First-principles data

* hafnium selenide (HfSe2) [#166]: PET-OMAD-S+D3(BJ) (machine-learned potential) volume 23.1 Å³ per atom
* ordered FeS0.5Se0.5 [#99]: rev-vdW-DF2 volume 17.0 Å³ per atom
* barium silver germanide (BaAg2Ge2) [#139]: PBEsol volume 22.1 Å³ per atom [experiment: volume 22.42 Å³/atom (diffraction)]
* Na3Cu3P2S8 [#1]: r2SCAN volume 20.1 Å³ per atom
* ordered Zn0.5Hg0.5Se [#8]: PBEsol volume 25.5 Å³ per atom
* Cd3BPO7 [#8]: PBEsol volume 13.1 Å³ per atom
* orthorhombic CaZrO3 [#62]: rigid-ion Morse (force field) volume 12.9 Å³ per atom [experiment: volume 12.87 Å³/atom (diffraction)]
* chalcostibite CuSbS2 [#62]: PET-MAD-S 1.6 (machine-learned potential) volume 20.9 Å³ per atom [experiment: volume 20.69 Å³/atom (diffraction)]
* HfAuZn4 intermetallic [#65]: PET-OMAD-S (machine-learned potential) volume 15.4 Å³ per atom
* scandium indium sulfide (Sc2InS) [#160]: MACE-MPA-0 (machine-learned potential) volume 21.1 Å³ per atom
* MgZnGa2Al2O8 [#44]: SevenNet-0 (machine-learned potential) volume 10.3 Å³ per atom
* zirconium titanium tin oxide (Zr4Ti3SnO16) [#25]: PBEsol volume 11.8 Å³ per atom
* CaPdPtGe2 [P4/nmm]: r2SCAN volume 18.8 Å³ per atom
* PbSbO2I [#11]: MACE-MPA-0 (machine-learned potential) volume 24.9 Å³ per atom
* Ta2NiPd11Al2 intermetallic [#139]: EAM (force field) volume 15.2 Å³ per atom
* magnesium yttrium nitride (MgY3N) [#167]: PBEsol volume 22.4 Å³ per atom
* Pd2In intermetallic [#12]: PBEsol volume 16.1 Å³ per atom
* SiO2 [P21/c]: r2SCAN+D3(BJ)-ATM volume 13.6 Å³ per atom [experiment: SiO2 (P3221): volume 12.58 Å³/atom (298 K, diffraction)]
* vacancy-ordered double perovskite Rb2SnBr6: rev-vdW-DF2 volume 34.0 Å³ per atom
* LiH4PCO3 [#14]: r2SCAN+D3(BJ) (remark: doubtful: the cell isn't fully relaxed) volume 9.6 Å³ per atom [experiment: volume 9.95 Å³/atom (85 K, diffraction)]
* ordered SbSe0.5S1.5 [#8]: HSE06+D3 volume 25.1 Å³ per atom
* ordered ZrIn0.5Al0.5 [#123]: PET-MAD-S 1.6 (machine-learned potential) volume 20.6 Å³ per atom
* NiZn5 [Amm2]: r2SCAN volume 13.0 Å³ per atom
* rock-salt GaAs [Fm-3m]: GFN1-xTB (tight binding) volume 19.6 Å³ per atom [experiment: GaAs (F-43m): volume 22.59 Å³/atom (diffraction)]